First-principles data

compound	symmetry	case	measured	method	volume [Å³/atom]
PdFeCl4	I-4	spins parallel	-	DFT-PBEsol	25.4
CoTiO3	Pnma, #62	-	CoTiO3 (R-3): volume = 10.27 Å³/atom (diffraction)	PET-OMat-S (machine-learned potential)	10.2
C6N4	P21/c	-	-	DFT (LDA)	13.1
Co2CuAl4	R-3m, #166	-	-	SevenNet-0 (machine-learned potential)	13.3